First-principles data

[HSE06] Ba2ZnTeO6 in Fm-3m: calculated bandgap energy = 2.62 eV; vs experiment: Ba2ZnTeO6 (12-layer polytype, R-3m): band gap = 3.52 eV (powder, UV-visible absorption)
[r2SCAN+rVV10] Rb2HfO3 in Cmc21: calculated bandgap energy = 3.39 eV
[r2SCAN] SrN in Fm-3m: calculated bandgap energy = 0.00 eV
[optB86b-vdW] Cs3TlTeS in P21/m: calculated bandgap energy = 1.76 eV
[HSE06] VReO6 in Cm: calculated bandgap energy = 2.88 eV
[DD-r2SCANH with spin-orbit coupling] dirhodium trioxide in P3m1: calculated bandgap energy = 1.78 eV; vs experiment: Rh2O3 (I, R-3c): band gap = 1.4 eV
[HSE06] Zr2SBr2 in R3m: calculated bandgap energy = 0.00 eV
[HSEsol] Cu2ZnGeTe4 in I-4: calculated bandgap energy = 0.65 eV
[DD-RSH-CAM with spin-orbit coupling] Na2Tl2SI2 in I4/mmm: calculated bandgap energy = 3.06 eV
[HSE06] Zn3Ir4Te9 in R3: calculated bandgap energy = 0.63 eV
[an optimally tuned hybrid] B4O4F4 in I4/mmm: calculated bandgap energy = 11.95 eV
[r2SCAN] uranic oxide in Pmmm: calculated bandgap energy = 1.85 eV; vs experiment: UO3 (phase not stated): band gap = 2.3 eV
[r2SCAN+rVV10] diholmium trisulfide in R-3 (remark: 4f levels left out): calculated bandgap energy = 2.67 eV; vs experiment: Ho2S3 (monoclinic, P21/m): band gap = 2.58 eV
[HSE06] CsYMgF6 in Imma: calculated bandgap energy = 8.13 eV
[PBE] Ta6CoGe2 in I4/mcm: calculated bandgap energy = 0.00 eV
[r2SCAN+U] Sr2CrRuO6 in Cmc21: calculated bandgap energy = 1.08 eV
[r2SCAN+rVV10] zirconium(I) bromide in P4/nmm: calculated bandgap energy = 0.00 eV
[HSE06] LiScS2 in Cm: calculated bandgap energy = 1.85 eV
[HSE06] SrHg2F6 in P-62m: calculated bandgap energy = 3.63 eV
[HSE06] KCuTe in P63/mmc: calculated bandgap energy = 1.61 eV
[r2SCAN] patronite vanadium tetrasulphide: calculated bandgap energy = 1.50 eV; vs experiment: band gap = 1.0 eV (approximate)
[HSE06] RaCdSnTe4 in I-4: calculated bandgap energy = 1.16 eV
[HSE06] CsLuHf2O6 in Cmcm: calculated bandgap energy = 6.20 eV
[GW (G0W0@r2SCAN)] potassium hexafluoroniobate(V) in Fm-3m: calculated bandgap energy = 10.76 eV
[DD-r2SCANH with spin-orbit coupling] cubic perovskite CsHgF3: calculated bandgap energy = 4.35 eV
[r2SCAN] CsFeGeO4 in P63: calculated bandgap energy = 2.72 eV
[HSE06] Ba2AsCl in Pnma: calculated bandgap energy = 1.67 eV
[HSE06] Ac2CrH6 in Fm-3m: calculated bandgap energy = 0.41 eV
[r2SCAN] U5B2C5 in Cmmm: calculated bandgap energy = 0.00 eV
[r2SCAN] EuRe2 in P63/mmc: calculated bandgap energy = 0.00 eV
[PBE] LaPtPb in P-62m: calculated bandgap energy = 0.00 eV
[DD-RSH-CAM with spin-orbit coupling] Na4HgAs2 in R-3m: calculated bandgap energy = 1.59 eV